DFT results

| crystal | space group | case | expt. | theory | result |
|---|---|---|---|---|---|
| Sr2AuO2Cl | R-3m | - | - | r2SCAN50 | calculated smallest valence-to-conduction band gap at the same k-point 6.831 eV |
| B₂NP | P4̄m2 | (001) plane strained biaxially by -2% | - | B3LYP | calculated smallest valence-to-conduction band gap at the same k-point 2.182 eV |
| InAl₂P₂As | I4̄m2 | (110) plane strained biaxially by -4.5% | - | evGW@r2SCAN | calculated smallest valence-to-conduction band gap at the same k-point 2.241 eV |
| CuCdInS₃ | Cm | - | - | HSE06 | calculated smallest valence-to-conduction band gap at the same k-point 1.130 eV |
| KAgSe | Cmcm | - | - | HSE06 | calculated smallest valence-to-conduction band gap at the same k-point 2.985 eV |
| beta-lead dioxide | - | uniaxial strain ∥ [100]: -0.75% | - | HSE06 | calculated smallest valence-to-conduction band gap at the same k-point 0.481 eV; strain energy 0.160 meV atom⁻¹; uniaxial tensile stress (negative in compression) -0.509 GPa |
| BaPbSO6 | P312 | - | - | GLLB-SC | calculated smallest valence-to-conduction band gap at the same k-point 3.326 eV |
| CuInTe2 | I-42d | - | band gap = 0.98 eV | PBEsol+D3 | calculated smallest valence-to-conduction band gap at the same k-point 0.178 eV |
| Ca₂LaNbO₆ | R3 | (0001) plane strained biaxially by +2% | - | HSE06 | calculated smallest valence-to-conduction band gap at the same k-point 5.354 eV |
| B₃As₂Sb | P3m1 | (101̄0) plane strained biaxially by -2.25% | - | evGW0@r2SCAN | calculated smallest valence-to-conduction band gap at the same k-point 2.272 eV |
| HfZrTiS₆ | P312 | - | - | rVV10 | calculated smallest valence-to-conduction band gap at the same k-point 0.945 eV |
| YInAl2N4 | I-4 | - | - | TASK | calculated smallest valence-to-conduction band gap at the same k-point 3.295 eV |
| K₄SiGeP₄ | I222 | uniaxially strained by +2% along [001], zero transverse strain | - | HISS | calculated smallest valence-to-conduction band gap at the same k-point 2.527 eV |
| AlGa2N3 | Imm2 | - | AlGa2N3 (alloy, P63mc): band gap = 4.09 eV (film, photoluminescence peak) | TM | calculated smallest valence-to-conduction band gap at the same k-point 2.451 eV |
| rhombohedral barium titanate | - | uniaxial strain ∥ [112̄0]: +0.5% | unstrained BaTiO3 (P4mm): smallest direct gap = 3.05 eV (298 K, optical absorption) | DD-PBE0 | calculated smallest valence-to-conduction band gap at the same k-point 4.097 eV |
| YAlN₂ | P3m1 | uniaxially strained by +3% along [11̄00], zero transverse strain | - | r2SCAN | calculated smallest valence-to-conduction band gap at the same k-point 2.679 eV |
| MgZnO₂ | R3m | pressure: 10 GPa | MgZnO2 (alloy, P63mc): band gap = 4.5 eV (film) | HSE06 | calculated smallest valence-to-conduction band gap at the same k-point 3.597 eV |
| LiNbF6 | Fm-3m | - | - | LDA | calculated smallest valence-to-conduction band gap at the same k-point 5.277 eV |
| YScAl2N4 | P2/m | - | - | evGW0@r2SCAN | calculated smallest valence-to-conduction band gap at the same k-point 1.800 eV |
| GaScIn₂N₄ | Cm | (100) plane strained biaxially by +2% | - | LAK | calculated smallest valence-to-conduction band gap at the same k-point 2.054 eV |
| hexagonal InGaO₃ | - | - | InGaO3 (β-Ga2O3 type, C2/m): band gap = 3.3 eV (approximate) | HSE06 | calculated smallest valence-to-conduction band gap at the same k-point 3.480 eV |
| alpha-tin monosulfide | - | (001) plane strained biaxially by +1.5% | unstrained SnS (alpha-SnS, orthorhombic Pnma): smallest direct gap = 1.3 eV (single crystal, 300 K, spectroscopic ellipsometry) | WC | calculated smallest valence-to-conduction band gap at the same k-point 1.165 eV |
| Cs₂La₂SSe₃ | P3m1 | - | - | DD-r2SCANH | calculated smallest valence-to-conduction band gap at the same k-point 4.055 eV |
| zinc-blende indium phosphide | - | sheared by +1.2% between the [110] and [001] axes | unstrained InP (cubic (-43m), F-43m): band gap = 1.35 eV | HSE06 | calculated smallest valence-to-conduction band gap at the same k-point 1.353 eV |
| BaMg₂Sb₂ | I4/mmm | - | - | TASK | calculated smallest valence-to-conduction band gap at the same k-point 1.849 eV |
| LaLuCu₂O₂Se₂ | P4mm | (100) plane strained biaxially by -1% | - | PBEsol+U | calculated smallest valence-to-conduction band gap at the same k-point 1.214 eV |
| RuGa₂ | Fddd | pressure: 4.5 GPa | - | revPBE0 | calculated smallest valence-to-conduction band gap at the same k-point 2.188 eV |
| orthorhombic LaScO3 | Pnma | +2.4% uniaxial strain along [010], other dimensions held | unstrained LaScO3 (Pnma): band gap = 6.0 eV (onset of optical conductivity) | vdW-DF3-opt1 | calculated smallest valence-to-conduction band gap at the same k-point 3.990 eV |
| orthorhombic Sb2Se3 | Pnma | -2% biaxial strain in the (010) plane | unstrained Sb2Se3 (orthorhombic, Pnma): smallest direct gap = 1.17 eV (298 K) | evGW0@r2SCAN | calculated smallest valence-to-conduction band gap at the same k-point 1.363 eV |
| MgSc2SeS2Te | P1 | - | - | SOGGA11-X | calculated smallest valence-to-conduction band gap at the same k-point 4.440 eV |
| AuGaS₂ | R3̄m | - | - | HSE06 | calculated smallest valence-to-conduction band gap at the same k-point 2.440 eV |
| silver hexafluoroantimonate | R3̄ | - | - | HSE06 | calculated smallest valence-to-conduction band gap at the same k-point 4.119 eV; isotropic shear modulus μ (Hill approximation) 3.52 GPa; E_VRH 8.21 GPa; single-crystal elastic constant C11 8.08 GPa; single-crystal elastic constant C12 -0.91 GPa; single-crystal elastic constant C13 4.40 GPa |